DFT results

* SbFeSe3 in R3, rhombohedral, uniaxial strain ε = +0.8% along [11-20]: DFT-PBEsol maximum atom-resolved spin moment 2.674 μ_B, elastic strain energy 0.186 meV per atom, uniaxial stress (+ tensile, − compressive) 0.367 GPa
* Al3Sb2Bi in I-4m2: DFT (LDA) ΔE_f -0.08 eV/atom
* alpha-quartz silicon dioxide, (0001) biaxial strain, ε_∥ = -3%, ε_⊥ = 0: DFT-PBE mean nearest-neighbour (NN) spacing 1.623 Å, smallest first-neighbour distance of silicon 1.623 Å, longest Si bond length in the first coordination shell 1.629 Å
* aluminium tantalate in P1, triclinic, ordered, space group Cm, 62% unlike pairs: DFT (r2SCAN) cell volume per atom 12.4 Å^3/atom [expt.: AlTaO4 (C2/m): volume = 11.73 Å³/atom (diffraction)]
* Cd2SnZnO4 in Amm2, orthorhombic, at 8 GPa: DFT (LDA) cell volume per atom 12.4 Å^3/atom
* rock-salt scandium mononitride in Fm-3m, cubic, uniaxial strain ε = -2.4% along [110]: DFT-PBE density of states within about 0.2 eV of the Fermi energy 0.025 states/eV per atom, elastic strain energy 8.341 meV per atom, uniaxial stress (+ tensile, − compressive) -9.587 GPa
* Mg3Ag13 in P4mm, tetragonal, biaxially strained by -2% in the (001) plane: EAM (force field) cell volume per atom 17.7 Å^3/atom
* SnGeSi6 in R3m, rhombohedral, (0001) biaxial strain, ε_∥ = +3.6%, ε_⊥ = 0: DFT-PBEsol elastic strain energy 33.29 meV per atom, mean in-plane stress (negative in compression) 6.234 GPa
* InAlO3 in R3c, rhombohedral: DFT (r2SCAN) m_e* 0.30 m0
* MgGa2As2 in Cmmm, orthorhombic: PET-OMAD-S (machine-learned potential) (remark: without LO-TO splitting) ω_max(Γ) 226 1/cm
* AuYTe2 in P3m1, trigonal: revPBE calculated direct gap E_g,dir 0.215 eV
* Zr2Ti3N5 in Immm, orthorhombic: PET-OMat-S (machine-learned potential) lowest zone-center optical phonon frequency (negative if imaginary) 129.7 1/cm
* NiCuAl2 in P3m1, trigonal: SCAN density of states within about 0.2 eV of the Fermi energy 0.396 states/eV per atom, average Fermi velocity 5.822 10⁵ m/s
* LiPb2ReO6 in Fm-3m: rSCAN (remark: doubtful) lowest zone-center optical phonon frequency (negative if imaginary) -150.2 1/cm
* potassium metaarsenite in R-3m, rhombohedral: RPBE cell volume per atom 15.5 Å^3/atom [expt.: KAsO2 (Pbcm): volume = 18.03 Å³/atom (diffraction)]
* WMoSe4, 2D form, uniaxial strain ε_yy = +0.75%, y in-plane and ⊥ shortest lattice vector: DFT-PBE resulting in-plane strain in the transverse direction -0.150 %